DFT results

According to RPBE, zinc blende InSb (+1.6% uniaxial strain along [111]) has a volume of 38.2 Å3/atom. Experimentally, unstrained InSb (F-43m) has a volume of 33.98 Å³/atom (diffraction).

According to PET-OMat-S (machine-learned potential), rhombohedral MgCdSSe (R3m, no. 160) has a volume of 26.5 Å3/atom.

At the AM05 level, cubic intermetallic Li2InSn (Fm-3m, no. 225) shows a volume of 19.2 Å3/atom.

At the PBE level, cubic Tl3VSe4 (thallium vanadium selenide) (I-43m, no. 217) shows a volume of 30.7 Å3/atom.

According to PET-MAD-S 1.6 (machine-learned potential), orthorhombic TiNiSi (-1.5% biaxial strain in the (100) plane) has a volume of 12.8 Å3/atom. Experiment gives unstrained TiNiSi (Pnma) a volume of 13.19 Å³/atom (diffraction).

According to PBE, TiO2 (P6222) has a volume of 20.2 Å3/atom. As measured, TiO2 (P42/mnm) has a volume of 10.39 Å³/atom (300 K, diffraction).

At the GFN1-xTB (tight binding) level, rhombohedral ordered Sn0.2Si0.8C (R3m, no. 160) (+2.4% biaxial strain in the (10-10) plane) shows a volume of 12.1 Å3/atom.

According to MACE-MPA-0 (machine-learned potential), orthorhombic TiTaSi (titanium tantalum silicide) (Ima2, no. 46) has a volume of 15.8 Å3/atom.

At the PET-MAD-S 1.6 (machine-learned potential) level, orthorhombic Mg3ZnS3Se (Pmm2, no. 25) shows a volume of 22.7 Å3/atom.

According to LDA, rhombohedral Ga4AlP2As3 (R3m, no. 160) (+0.5% biaxial strain in the (0001) plane) has a volume of 21.3 Å3/atom.

At the PBEsol level, tetragonal KNaGa2Te4 (potassium sodium gallium telluride) (I422, no. 97) (+2% uniaxial strain along [110]) shows a volume of 29.7 Å3/atom.

At the PBEsol level, HfVSe4 (Cmmm) shows a volume of 22.8 Å3/atom.